Compound  Symmetry  Case  Theory  Remark  Bulk modulus [GPa]  measured
LaBiSc2O6  Pmn21, orthorhombic  -  MACE-MPA-0 (machine-learned potential)  -  148  -
NbCu6Al5  Cmmm, orthorhombic  -  PET-MAD-S 1.6 (machine-learned potential)  doubtful: it relaxed to a cell whose proportions differ from the given one's by over 8%  118  -
Ti3V3MoNi  R-3, rhombohedral  -  MACE-MPA-0 (machine-learned potential)  -  120  -
Mn5Ir  Cmmm  -  MACE-MPA-0 (machine-learned potential)  -  152  -
InAl3N3Sb  Cm, monoclinic  -  r²SCAN  -  54  -
Co2AgSn4  R-3m, rhombohedral  -  PET-OMat-S (machine-learned potential)  -  81  -
NiAgPd2In2  P3m1  -  GGA-PBEsol  -  145  -
Zr2PdSi2  P4/mbm, tetragonal  -  SevenNet-l3i5 (machine-learned potential)  -  139  -
Co3Cu3Sn2  Pm  -  MACE-MPA-0 (machine-learned potential)  doubtful: it relaxed to a cell whose proportions differ from the given one's by over 8%  150  -
KTlI2  R-3m, rhombohedral  -  HSE06  -  12  -
CdAuF5  P-1, triclinic  -  GGA-PBEsol  -  23  -
LaNbO4  I41/amd, tetragonal  -  HSE06  -  117  LaNbO4 (C2/c): bulk modulus 111 GPa (high-pressure study to 3.3 GPa)
Lu5Ru4In  P4/mmm, tetragonal  constrained to the Sc5Ru4In lattice  GGA-PBEsol  -  181  -
K2TeCl4I2  I4/m, tetragonal  -  GGA-PBEsol  -  9  -
YIr2P2  P4/nmm, tetragonal  -  SevenNet-l3i5 (machine-learned potential)  -  183  -
Fe6PtPdAg2  P4mm, tetragonal  -  MACE-MPA-0 (machine-learned potential)  -  141  -
beta-cristobalite-type GeO2  I-42d, tetragonal  -  HSE06  -  29  GeO2 (rutile type, P42/mnm): bulk modulus 250 GPa
BaV2SnO6  P4/mmm  -  SevenNet-0 (machine-learned potential)  -  153  -
Pb3MgS4  Pmm2, orthorhombic  -  PET-OMat-S (machine-learned potential)  -  39  -
Ar  R-3m, rhombohedral  -  PET-OMAD-S+D3(BJ) (machine-learned potential)  -  2  Ar (fcc, Fm-3m): bulk modulus 2.7 GPa
Pd  Fm-3m, cubic  -  MACE-MPA-0 (machine-learned potential)  -  141  bulk modulus 184 GPa (fcc)
Ni2CuIn4  R-3m  -  MACE-MPA-0 (machine-learned potential)  -  70  -
Lu4NO3  Pm-3m, cubic  constrained to the Sc4NO3 lattice  GGA-PBEsol  -  341  -
Ca6Bi2O  Fm-3m, cubic  -  GGA-PBEsol  -  37  -